According to r2SCAN, tetragonal manganese gallium selenide (MnGa2Se4) [I-4] (-0.5% uniaxial strain along [001]) has an absorption edge at α = 10 μm⁻¹ of 2.899 eV, a reflectance at 589 nm of 24.10 %, a refractive index at 589 nm of 2.927, an absorption index k at 589 nm of 0.070, a refractive index at 193 nm of 2.140 and an absorption index k at 193 nm of 1.857.

At the PET-MAD-S 1.6 (machine-learned potential) level, tetragonal K3CuS2 [I41/amd] shows an atomic volume of 29 Å³ per atom.

According to PBEsol, Ti4Nb4W4CoCu3 [P-43m] has a DOS near E_F (about ±0.4 eV) of 0.871 states/eV per atom, a spin polarization P close to the Fermi level of -2.43 % and a maximum spin magnetic moment on a single atom of 0.709 μB.

At the WC level, orthorhombic Mg2Pd2Ga [Immm] shows a DOS near E_F (about ±0.2 eV) of 0.362 states/eV per atom.

According to HSE06, monoclinic ZnN6 [C2] (+1.6% biaxial strain in the (010) plane) has a lattice parameter along the a axis of 11.35 Å, a unit-cell parameter b of 5.675 Å, a cell parameter along the c axis of 7.349 Å, a volumetric mass density of 2.334 g/cc, a mean nearest-neighbour distance of 1.281 Å and a minimum first-shell distance around N of 1.133 Å.

At the r2SCAN+rVV10 level, orthorhombic ordered In0.5Al0.5S [Ima2] shows a volumetric mass density of 3.654 g/cc, a mean nearest-neighbour distance of 2.388 Å, a lattice parameter along the a axis of 6.822 Å, a unit-cell parameter b of 9.053 Å, a cell parameter along the c axis of 6.061 Å and a shortest interatomic distance involving In of 2.852 Å.

According to HSEsol, tetragonal Pd3Ag2 [P4/mmm] has a calculated bandgap energy of 0.0 eV.

At the HSE06 level, monoclinic K3MgZn2As3O12 [C2] (remark: doubtful: it includes the strain energy of another functional's geometry) shows an E_form of -1.8 eV atom⁻¹.

According to r2SCAN+D3(BJ), trigonal Zr2Pt2Se5Te3 [P3m1] (+1.2% biaxial strain in the (0001) plane) has a lattice parameter along the a axis of 3.903 Å, a cell parameter along the c axis of 22.98 Å, a volumetric mass density of 7.397 g/cc, a mean nearest-neighbour distance of 2.670 Å, a minimum first-shell distance around Pt of 2.578 Å and a longest Pt bond length in the first coordination shell of 2.649 Å.

At the r2SCAN level, InGaZnO4 [R3m] (+3% shear strain between [11-20] and [1-100]) shows an electron effective mass of 0.22 m₀. As measured, unstrained InGaZnO4 (amorphous) has an electron mass of 0.34 m_e.

At the PBEsol level, tetragonal CsKNa2Mg4Bi4 [I4mm] (remark: doubtful: the gap is so narrow that the bands may be inverted) shows a hole conductivity effective mass (directional harmonic mean) of 0.414 m₀.

At the PBEsol level, triclinic Lu3In3Se2S4 [P1] (remark: without LO-TO splitting) shows a highest-frequency Γ mode without LO–TO splitting of 265 cm⁻¹.

According to SevenNet-l3i5 (machine-learned potential), cubic V6MnCo [Pm-3] (remark: without LO-TO splitting) has a highest-frequency Γ mode without LO–TO splitting of 312 cm⁻¹.

According to r2SCAN, monoclinic RbCN5O2 [Cc] has a calculated direct band gap of 3.154 eV.

According to MACE-MPA-0 (machine-learned potential), orthorhombic Ni5Ag3 [Pmm2] has an incompressibility of 126 GPa.

At the r2SCAN level, orthorhombic Y2Ir2Co [Immm] (at 15 GPa) shows a net magnetization of 0.4 μB per atom.

At the rigid-ion Morse (force field) level, cubic Al2Ti2O7 [Fd-3m] (remark: without LO-TO splitting) shows a highest-frequency Γ mode without LO–TO splitting of 1008 cm⁻¹.

According to PET-OMat-S (machine-learned potential), trigonal Ti5Mo4 [P-3m1] has an incompressibility of 149 GPa.

According to LAK, hexagonal La2GaAl2Pb [P-6m2] (on the lattice of La2GaAl2Ge) has a calculated bandgap energy of 0.0 eV.

According to r2SCAN, 5H-BaCrO3 [P-3m1] (remark: not the ground state) has a net magnetization of 0.4 μB per atom.

At the PBEsol level, orthorhombic Mg2MoO5 [Cmcm] shows an atomic volume of 12 Å³ per atom.

At the r2SCAN level, ZnSiO3 [Ibam] shows a lattice parameter along the a axis of 9.361 Å, a unit-cell parameter b of 10.87 Å, a cell parameter along the c axis of 5.475 Å, a mean nearest-neighbour distance of 1.683 Å, a minimum first-shell distance around Si of 1.618 Å and a longest Si bond length in the first coordination shell of 1.626 Å.

At the rVV10 level, rhombohedral CH6BF4N3 [R3m] shows a calculated direct band gap of 5.560 eV. Measurements on it find an optical gap of 6.42 eV (UV transmission cut-off edge).

At the PET-MAD-S 1.6 (machine-learned potential) level, tetragonal ordered Hf0.5Ti1.5N [P4mm] (+1.5% uniaxial strain along [001]) shows an atomic volume of 13 Å³ per atom.

According to r2SCAN, orthorhombic Ru3PtPdNi7 [Fmmm] (on the lattice of Fe3PtPdNi7) has a DOS near E_F (about ±0.4 eV) of 1.590 states/eV per atom.

According to PET-MAD-S 1.6 (machine-learned potential), monoclinic Cu2HgGeSe3Te [Cm] (+2.4% uniaxial strain along [010]) has an atomic volume of 25 Å³ per atom.

At the AM05 level, TaCu4Al3 [P4/mmm] (remark: doubtful: it includes the strain energy of another functional's geometry) shows an E_form of -0.2 eV atom⁻¹.

According to HSE06, rhombohedral SrMg2P2O8 [R3m] has a calculated direct band gap of 5.433 eV.

At the OFR2 level, Fe3Pt2Ni [P3m1] shows a net magnetization of 1.6 μB per atom.

According to r2SCAN, Cu2MgSnS2Se2 [C2] has a hole conductivity effective mass (directional harmonic mean) of 0.309 m₀.

At the PET-OMat-S (machine-learned potential) level, orthorhombic RuPd3Ir2Si3 [Amm2] (on the lattice of RuPd3Ni2Si3) shows an incompressibility of 310 GPa.

At the SevenNet-l3i5 (machine-learned potential) level, La3Mg4Y [P4/mmm] shows an E_form of -0.1 eV atom⁻¹.